Ga2AgPt2 (P-3m1) by DFT (PBEsol) (remark: without LO-TO splitting) → highest zone-center phonon 212 cm⁻¹
GeSe2 (I-42d), +3% biaxial strain in the (110) plane, other dimensions held by r2SCAN meta-GGA (remark: without LO-TO splitting) → highest zone-center phonon 286 cm⁻¹
AuMoV2 (P4/mmm) by r2SCAN meta-GGA (remark: without LO-TO splitting) → highest zone-center phonon 281 cm⁻¹
Be2Si2PSb3 (C2) by DFT (PBEsol) (remark: without LO-TO splitting) → highest zone-center phonon 571 cm⁻¹
AgAuTiMg (F-43m) by rVV10 (remark: without LO-TO splitting) → highest zone-center phonon 243 cm⁻¹
BiGaK2O4 (P2/m) by r2SCAN meta-GGA (remark: without LO-TO splitting) → highest zone-center phonon 504 cm⁻¹
GaInCu2O4 (Pnnm) by PET-MAD-S 1.6+D3(BJ) (machine-learned potential) (remark: without LO-TO splitting) → highest zone-center phonon 748 cm⁻¹
α-SnS (Pnma), +1.5% biaxial strain in the (001) plane by MACE-MPA-0 (machine-learned potential) (remark: without LO-TO splitting) → highest zone-center phonon 283 cm⁻¹
Pd2Nb3 (I4/mmm) by PET-OMat-S (machine-learned potential) (remark: without LO-TO splitting) → highest zone-center phonon 221 cm⁻¹
Mo4Nb3Ta (Pmmm), +1.6% axial strain along [010] at fixed cross-section by PET-OMat-S (machine-learned potential) (remark: without LO-TO splitting) → highest zone-center phonon 241 cm⁻¹
AlNiRuMo (F-43m), at the lattice parameters of TiRuNiAl by HISS (remark: doubtful; without LO-TO splitting) → highest zone-center phonon 340 cm⁻¹
Pb6MgSe7 (I4/mmm) by SevenNet-0 (machine-learned potential) (remark: without LO-TO splitting) → highest zone-center phonon 251 cm⁻¹
1T-NbSe2, +1.5% strain applied along the [1-100] axis by optPBE-vdW (remark: without LO-TO splitting) → highest zone-center phonon 292 cm⁻¹
TiSc3N4 (Cmmm) by HSE06 hybrid DFT (remark: without LO-TO splitting) → highest zone-center phonon 686 cm⁻¹
AlSc2YN4 (Pmmm) by SevenNet-0 (machine-learned potential) (remark: without LO-TO splitting) → highest zone-center phonon 656 cm⁻¹
PbCd2MgSSe3 (Pm), at the lattice parameters of MgCd2HgSSe3 by HSE06 hybrid DFT (remark: without LO-TO splitting) → highest zone-center phonon 367 cm⁻¹
AuNiRh4 (P4/mmm) by HSE06 hybrid DFT (remark: without LO-TO splitting) → highest zone-center phonon 263 cm⁻¹
AlB2N3 (P3m1), at a pressure of 5 GPa by r2SCAN meta-GGA (remark: without LO-TO splitting) → highest zone-center phonon 1192 cm⁻¹
Nb4N5 (I4/m), +1.5% strain applied along the [100] axis by HSE06 hybrid DFT (remark: without LO-TO splitting) → highest zone-center phonon 677 cm⁻¹
B2 InRh, biaxially strained by -0.8% in the (110) plane by r2SCAN meta-GGA (remark: without LO-TO splitting) → highest zone-center phonon 187 cm⁻¹
PtSn2S4Se2 (P3m1) by HSE06+D3(BJ) (remark: without LO-TO splitting) → highest zone-center phonon 365 cm⁻¹
2H-WSe2 (P63/mmc), +2.4% shear strain between [11-20] and [1-100] by r²SCAN+D3(BJ) (remark: without LO-TO splitting) → highest zone-center phonon 311 cm⁻¹; vs experiment: unstrained WSe2 (P63/mmc): highest zone-centre phonon = 310 cm⁻¹ (resonant Raman scattering)
GaInMn2 (P4/mmm) by DFT (PBEsol) (remark: without LO-TO splitting) → highest zone-center phonon 260 cm⁻¹
Na3Ag3Sb2 (R-3m) by DFT (PBEsol) (remark: without LO-TO splitting) → highest zone-center phonon 224 cm⁻¹